When Sm2Si2O7 (space group P21/c) is calculated with DFT (r2SCAN) (remark: 4f levels left out), the computed VBM–CBM gap is 5.35 eV. We ran hybrid DFT (HSE06) on BaIn2Sn2 (space group I4/mmm) and found that its computed VBM–CBM gap is 0.00 eV. When AgTeS₂Br (space group P2₁/m) is calculated with r2SCAN+rVV10, the computed VBM–CBM gap is 0.00 eV. When RbLuS₂ (space group R3̄m) is calculated with hybrid DFT (HSE06), the computed VBM–CBM gap is 3.22 eV. As measured, RbLuS2 (R-3m) has a band gap of 4.0 eV (doped, band edge in photoluminescence excitation). We ran hybrid DFT (HSE06) on Cs₂Hg₂UCl₆ (space group C2/m) and found that its computed VBM–CBM gap is 2.96 eV. We ran DFT (r2SCAN) on MoPd3Pt4 (space group I4/mmm) and found that its computed VBM–CBM gap is 0.00 eV. We ran r2SCAN+rVV10 on C16H16BrNO5 (space group P21) and found that its computed VBM–CBM gap is 3.29 eV. We ran hybrid DFT (HSE06) on K₂PbUO₆ (space group Fm3̄m) and found that its computed VBM–CBM gap is 3.12 eV. We ran r2SCAN+rVV10 on C₁₀H₁₂N₄O₅S (space group P1) and found that its computed VBM–CBM gap is 3.39 eV. When Pb₂MnInBr₈ (space group P2/m) is calculated with hybrid DFT (HSE06), the computed VBM–CBM gap is 0.28 eV. When RbTlCdF₄ (space group I4mm) is calculated with hybrid DFT (HSE06), the computed VBM–CBM gap is 5.26 eV. We ran hybrid DFT (HSE06) on C21H13NOS2 (space group P-1) and found that its computed VBM–CBM gap is 2.03 eV. When TlCuHg₂F₈ (space group P1̄) is calculated with hybrid DFT (HSE06), the computed VBM–CBM gap is 0.69 eV. When LiAgPa2O6 (space group R3) is calculated with hybrid DFT (HSE06), the computed VBM–CBM gap is 4.21 eV. We ran GW (G0W0@r2SCAN) on ordered ZnTe₀.₂Se₀.₈ (space group I4̄m2) and found that its computed VBM–CBM gap is 2.36 eV. When SrZnO₂ (space group R3̄m) is calculated with hybrid DFT (HSE06), the computed VBM–CBM gap is 3.87 eV. In the lab, SrZnO2 (Pnma) shows a band gap of 3.95 eV (nanostructure, optical absorption edge). We ran DFT (r2SCAN) on Cs2CdH4 (space group Pnma) and found that its computed VBM–CBM gap is 4.23 eV. We ran hybrid DFT (HSE06) on PbSO₃ (space group Pnma) and found that its computed VBM–CBM gap is 4.97 eV. We ran r2SCAN+rVV10 on Pd₃VSe₄ (space group P4̄3m) and found that its computed VBM–CBM gap is 0.00 eV. We ran r2SCAN+rVV10 on C₅H₁₁N₁₃O₇ (space group P1̄) and found that its computed VBM–CBM gap is 2.63 eV. We ran hybrid DFT (HSE06) on Rb₂Cr₃MoF₁₂ (space group C2/m) and found that its computed VBM–CBM gap is 0.00 eV. When Ba₄AgGe (space group C2/c) is calculated with DFT (r2SCAN), the computed VBM–CBM gap is 0.00 eV. When Na₃Sr₂RuO₆ (space group C2/m) is calculated with hybrid DFT (HSE06), the computed VBM–CBM gap is 3.05 eV. We ran hybrid DFT (HSE06) on K3Np2HfS6 (space group C2/m) and found that its computed VBM–CBM gap is 0.00 eV.